Simulation summary

When CsRb₂K₃TeS₂Se₃ (space group P1) is calculated with DFT-HSE06, the calculated Eg is 1.84 eV. When Rb2TlI3 (space group Immm) (+1.5% biaxial strain in the (001) plane, other dimensions held) is calculated with DFT-HSE06, the calculated Eg is 4.21 eV. When Y₆Si₃TeS₂ (space group C2/m) is calculated with DFT-HSE06, the calculated Eg is 0.00 eV. When Pd4Pt2Ge3 (space group Amm2) is calculated with r2SCAN+rVV10, the calculated Eg is 0.00 eV. We ran DFT-PBEsol on AgCuZn₄ (space group C2/m) and found that its calculated Eg is 0.00 eV. We ran DD-RSH-CAM on MgAs₂ (space group I4₁22) and found that its calculated Eg is 1.45 eV. We ran TPSS on post-perovskite MgGeO₃ (biaxial ε∥ = +1%, (100) plane) and found that its calculated Eg is 2.49 eV. Experiment gives unstrained MgGeO3 (Pbca) an optical gap of 5.68 eV (polycrystal, 295 K, diffuse reflectance). When ZrSn3S6Se2 (space group R-3m) (on the lattice of TiSn3S6Se2) is calculated with GW (G0W0 from r2SCAN), the calculated Eg is 1.30 eV.